Computed values

1. TiSiC2 (P-4m2): DFT (LDA) volume 11.4 Å³ per atom
2. MoSi2-type PdTi2: DFT (LDA) volume 15.1 Å³ per atom; vs experiment: volume = 16.00 Å³/atom (diffraction)
3. CdPb2Se2Te (P-3m1): DFT-r2SCAN volume 28.8 Å³ per atom
4. As2GaN3 (P3m1): r²SCAN+SOC volume 16.5 Å³ per atom
5. GaCuI4 (I-4): DFT-PBEsol volume 35.5 Å³ per atom; vs experiment: volume = 35.91 Å³/atom (diffraction)
6. PtRhRuV (Pmmm): optB88-vdW volume 14.2 Å³ per atom
7. BeHgMgS3 (Imm2), (001)-plane biaxial strain: -1.5%: DFT-HSE06 volume 20.3 Å³ per atom
8. Ga2Te3 (Imm2): DFT-PBEsol volume 30.6 Å³ per atom